Volume, by material and method

SbCl3F2 (I-4): calculated: r2SCAN+rVV10 23.85 Å³/atom; r2SCAN+D4 24.45 Å³/atom | expt.: 25.94 Å³/atom (diffraction)
C3H4N6O (P21/c): calculated: r2SCAN+rVV10 9.48 Å³/atom | expt.: 10.09 Å³/atom (200 K, diffraction)
K2WO4 (C2/m): calculated: GGA-PBE 19.33 Å³/atom; LDA 16.84 Å³/atom; PET-MAD-S 1.6 (machine-learned potential) 18.22 Å³/atom; r²SCAN 18.26 Å³/atom; LAK 17.99 Å³/atom; B3LYP 19.33 Å³/atom; PBE0 18.82 Å³/atom; rVV10 18.22 Å³/atom | expt.: 18.36 Å³/atom (diffraction)
C20H24N4O10 (P-1): calculated: PET-MAD-S 1.6+D3(BJ) (machine-learned potential) 9.188 Å³/atom; HSE06+D3 9.266 Å³/atom | expt.: 9.40 Å³/atom (90 K, diffraction)
C6H6KLiO7 (P-1): calculated: r2SCAN+rVV10 9.4 Å³/atom | expt.: 9.89 Å³/atom (300 K, diffraction)
orthorhombic OsB2 (Pmmn): calculated: GGA-PBE 9.24 Å³/atom; vdW-DF-cx 9.16 Å³/atom; r²SCAN 9.15 Å³/atom; PBE0 9.04 Å³/atom; GGA-PBEsol 9.052 Å³/atom; vdW-DF2 9.72 Å³/atom; HSE06+D3 8.82 Å³/atom; LDA 8.9 Å³/atom | expt.: 9.14 Å³/atom (diffraction); 9.18 Å³/atom (diffraction)
gadolinium gallium garnet (Gd3Ga5O12): calculated: HSEsol 11.56 Å³/atom; r2SCAN+rVV10 11.74 Å³/atom; GGA-PBEsol 11.77 Å³/atom; rVV10 12.36 Å³/atom; GGA-PBE 12.23 Å³/atom; HSE06 11.85 Å³/atom; revPBE 12.49 Å³/atom; r²SCAN 11.85 Å³/atom | expt.: 11.87 Å³/atom (diffraction)
Rb3BaBi(P2O7)2 (P21): calculated: r²SCAN 16.81 Å³/atom | expt.: 16.76 Å³/atom (273 K, diffraction)
RbNdMo2O8 (Pbcn): calculated: r2SCAN+rVV10 16.44 Å³/atom; r²SCAN 17 Å³/atom | expt.: 16.66 Å³/atom (diffraction)
Cs3Nb2S11 (P21/c): calculated: r2SCAN+rVV10 29.1 Å³/atom | expt.: 29.50 Å³/atom (diffraction)
Lu2SiO5 (P21/c): calculated: PET-OMat-S (machine-learned potential) 12.35 Å³/atom; GGA-PBE 12.39 Å³/atom; r²SCAN 12.14 Å³/atom; r2SCAN+rVV10 11.96 Å³/atom | expt.: 12.04 Å³/atom (diffraction)
As4O6 (Fd-3m): calculated: HSE06 19.99 Å³/atom | expt.: 16.97 Å³/atom (295 K, diffraction)